DFT results

zinc-blende Si₀.₅Ge₀.₅ by DFT-LDA -> cell volume per atom 20.6 Å³ per atom
HfO₈Si₂Sn (Imm2) by DFT (PBE) -> calculated minimum direct band gap 2.869 eV
Cr₃InN (Pm3̄m) by DFT (PBEsol) -> N(E) within ~0.2 eV of EF 1.121 states/eV per atom, GH 125.2 GPa, aggregate Young's modulus Y (VRH) 320.7 GPa, elastic stiffness constant C11 454.5 GPa, elastic stiffness constant C12 137.8 GPa, elastic stiffness constant C44 107.0 GPa
Mn₃Sn₂Ti₃ (P6̄m2) by SCAN (remark: doubtful) -> calculated band-gap energy 0.00 eV
ordered HfRuAs₀.₅P₀.₅ (P6̄) by SevenNet-0 (machine-learned potential) -> enthalpy of formation -0.98 eV atom⁻¹
Mg5ZnS6 (C2/m), -1% uniaxial strain along [100] by r2SCAN meta-GGA -> cell volume per atom 17.2 Å³ per atom
Co₅Cu₃Fe₂ (P3m1) by EAM (force field) -> cell volume per atom 11.4 Å³ per atom
SnSe (tin(II) selenide) (Fm3̄m), at the lattice parameters of CdSe by DFT (PBE) -> compression modulus 91 GPa; vs expt.: unstrained SnSe (alpha-SnSe, GeS type, orthorhombic Pnma): bulk modulus 31.1 GPa (synchrotron powder XRD in DAC)
Al4N2PAs (Pm) by PET-OMat-S (machine-learned potential) -> cell volume per atom 15.7 Å³ per atom
AlAu (R3̄m) by r2SCAN+D3(BJ) -> N(E) within ~0.2 eV of EF 0.315 states/eV per atom, mean Fermi speed 11.06 10⁵ m/s, structural energy difference relative to the Cmmm form -15.22 meV per atom
MnWO4 (P2/c), +4.5% biaxial strain in the (100) plane by r2SCAN+rVV10 -> directional harmonic mean hole mass ⟨1/mh*⟩⁻¹ 1.107 m0, maximum site-projected spin moment 4.477 Bohr magnetons; vs expt.: unstrained MnWO4 (wolframite, monoclinic P2/c): ordered moment 4.5 μB (for Mn, 9 K, neutron diffraction)
Hf₂OS₃ (P2₁), +1.2% biaxial strain parallel to (001) by DFT (PBE) -> maximum first-shell O–neighbour separation r_max 2.119 Å, lattice strain perpendicular to the (001) planes -0.912 %